First-principles data

LaIr₂ [Fd3̄m, No. 227] | r2SCAN, intrinsic part, bands filled at 300 K | σSH (r2SCAN, spin ∥ spin current) 0 ħ/e S/cm | spin Hall conductivity (r2SCAN) -127 ħ/e S/cm
Ti2CuSi2 [C2/m], (001) surface | r2SCAN meta-GGA | work function φ 4.84 eV
TiV₃Ga₂C₂(0001) [P3m1, No. 156] | r2SCAN meta-GGA | surface energy γ 2.48 J/m2
Li₂SnSe₃ [Cc, No. 9] | AMSET without the carriers' screening of phonons (r2SCAN's bands fitted to HSE06's, with spin-orbit coupling) | μn from AMSET at 600 K and 10¹⁹ electrons/cm³ 17 cm² V⁻¹ s⁻¹
Ti₂Ge [P6̄2m, No. 189] | r2SCAN, for the best-conducting or the mean polarisation (remark: above a zero of ε1 at 0.76 eV that is too damped to count) | lowest plasmon excitation energy (polarization-averaged or polarized along the best-conducting direction) 18.23 eV
Cu2Sb-type MnAlGe [P4/nmm, No. 129] | r2SCAN meta-GGA | largest atomic magnetic moment 2.56 Bohr magnetons | magnetic polarization J 0.62 T | lowest energy among non-FM spin configurations, referenced to FM 25 meV per magnetic atom [lab value: ordered moment 1.4 μB (powder, for Mn, neutron diffraction), saturation magnetisation 0.36 T]
Y2FeAl3 [R-3m] | r2SCAN+DMFT at 600 K with a fixed double counting | DMFT luminous transmittance of a 10 nm thick metallic film 25 % | PM-phase bandgap Eg in the DMFT calculation of optical spectra 0.0 eV | DMFT optical conductivity integrated up to 0.5 eV, normalized to the band-structure value 90 % | optical absorption coefficient α at λ = 5000 nm (DMFT) 27.3 per μm | R(5000 nm) from DMFT 84 % | α_sol (flat surface, DMFT) 41 %
CaGd₄O₇ [P1̄, No. 2] | r2SCAN meta-GGA (remark: the magnetic order is undecided) | largest atomic magnetic moment 6.86 Bohr magnetons | magnetic polarization J 0.23 T | lowest energy among non-FM spin configurations, referenced to FM -4 meV per magnetic atom
Mg₃ZnTe₄(210) [P4̄3m, No. 215] | r2SCAN+rVV10 | surface energy γ 0.57 J/m2
CoGeS [P2₁/c, No. 14] | HSE06 hybrid DFT | calculated minimum vertical gap between the valence and conduction bands 0.77 eV
Sr₂TeCl₂ [P3̄m1, No. 164] | HSE06 hybrid DFT | calculated minimum vertical gap between the valence and conduction bands 4.19 eV
rhombohedral LaAlO3 [R-3c] | r2SCANh | calculated minimum vertical gap between the valence and conduction bands 5.26 eV | calculated energy gap including spin-orbit interaction 5.21 eV | density 6.56 g/cm³ | energy above the lowest-energy combination of other phases -73 meV atom⁻¹ [lab value: band gap 5.6 eV (single crystal, optical measurement), band gap 5.6 eV (perovskite), density 6.532 g/cm³ (perovskite, from unit-cell volume)]
Hf4BN3 [Pm-3m] | r2SCAN meta-GGA | net transport spin polarization along the majority-spin direction 0.00 % | min. plasma freq. over all directions 5.73 eV | ħω_p (largest principal component) 5.73 eV | resistivity–mean free path product 12.0 10⁻¹⁶ Ω m² | minimum ρλ over the transport axes 12.0 10⁻¹⁶ Ω m² | worst-axis ρλ product 12.0 10⁻¹⁶ Ω m²
BaSr₂Ti₂O₇ [I4/mmm, No. 139] | HSE06 hybrid DFT | calculated minimum vertical gap between the valence and conduction bands 3.55 eV
ThGe2 [Cmcm] | r2SCAN meta-GGA | volume 23.6 Å³/atom
Pd₃Pb₂Sb [Cmc2₁, No. 36] | r2SCAN+rVV10 | shear modulus μ 26 GPa | Young's modulus of elasticity 71 GPa
Nb₆FeAl(221) [Pm3̄, No. 200] | r2SCAN meta-GGA | surface energy γ 2.45 J/m2
BaPdS₂ [Cmcm, No. 63] | AMSET (on r2SCAN+U's bands) | electron drift mobility in the photodiode 13.1 cm² V⁻¹ s⁻¹ | μh (photodiode) 2.3 cm² V⁻¹ s⁻¹
LiCu₄FeO₈ [F4̄3m, No. 216] | r2SCAN+U | bulk modulus 159 GPa
Ba4Zr3S10 [P21/c] | r2SCAN+rVV10 | density 4.28 g/cm³ | energy above the lowest-energy combination of other phases 0 meV atom⁻¹ | cohesive energy of the solid 5.57 eV per atom
Tb₃PdGe₃ [C2/m, No. 12] | r2SCAN meta-GGA | volume 21.5 Å³/atom
ZrNbTe4 [C2/m] | r2SCAN meta-GGA | formation energy -0.76 eV per atom
Zr2InN [P63/mmc] | r2SCAN, from the optical spectrum | intraband plasma energy ħω_p 3.73 eV
CoGa₄Al [I4/mcm, No. 140] | r2SCAN meta-GGA | CIELAB a* − b* -1.7
CuAlTeSe [Cc, No. 9] | r2SCAN meta-GGA | net magnetic moment μ 0.00 μB per atom
Be₂PN₃ [Cmc2₁, No. 36] | r2SCAN meta-GGA | density 3.23 g/cm³ | energy above the lowest-energy combination of other phases -164 meV atom⁻¹ | cohesive energy of the solid 5.39 eV per atom
rock-salt ZrC [Fm-3m] | r2SCAN meta-GGA | volume 13.1 Å³/atom [lab value: volume 12.98 Å³/atom (298 K, diffraction)]
Na₅BiO₅(010) [C2/m, No. 12] | r2SCAN meta-GGA | ionization potential (IP) 4.43 eV
CaZn₂F₆ [P3̄1m, No. 162] | r2SCAN+rVV10 | shear modulus μ 32 GPa | Young's modulus of elasticity 85 GPa
Ti3AlC2 [P63/mmc] | r2SCAN meta-GGA | bulk modulus 168 GPa [lab value: bulk modulus 156 GPa (MAX phase)]
Rb₃SeS₂ [P6̄2m, No. 189] | r2SCAN+rVV10 | shear modulus μ 8 GPa | Young's modulus of elasticity 21 GPa
Mg₃MnTe₄(113) [P4̄m2, No. 115] | r2SCAN meta-GGA | surface energy γ 0.45 J/m2